DFT results

We ran PBE on 3R-AgNiO2 in R-3m (-2.4% uniaxial strain along [11-20]) and found that its length of lattice vector a is 2.984 Å, its c is 18.55 Å, its mass density is 7.068 g/cm^3, its nearest-neighbor distance averaged over all atoms is 1.978 Å, its minimum distance from Ni to its nearest neighbors is 1.931 Å and its largest Ni–ligand distance in the first coordination shell is 2.028 Å. Experimentally, unstrained AgNiO2 (R-3m) has a = 2.939, c = 18.37 Å (diffraction).
When ZrGe3O8 in C222, No. 21 is calculated with PBE, the length of lattice vector a is 5.397 Å, the b lattice parameter is 9.707 Å, the c is 5.414 Å, the mass density is 5.118 g/cm^3, the nearest-neighbor distance averaged over all atoms is 1.931 Å and the minimum distance from Ge to its nearest neighbors is 1.897 Å.
We ran PBEsol on ordered NiGe0.25Si0.75 in Pm, No. 6 (-2% biaxial strain in the (001) plane) and found that its length of lattice vector a is 5.077 Å, its b lattice parameter is 3.291 Å, its c is 5.714 Å, its mass density is 6.811 g/cm^3, its nearest-neighbor distance averaged over all atoms is 2.266 Å and its minimum distance from Ge to its nearest neighbors is 2.309 Å.
When HfTe2 in P-3m1 is calculated with PBE+D3(BJ), the length of lattice vector a is 3.889 Å, the c is 6.567 Å, the mass density is 8.375 g/cm^3, the nearest-neighbor distance averaged over all atoms is 2.872 Å, the minimum distance from Te to its nearest neighbors is 2.872 Å and the largest Te–ligand distance in the first coordination shell is 2.872 Å. Measurements on it find a = 3.949, c = 6.651 Å (octahedral coordination).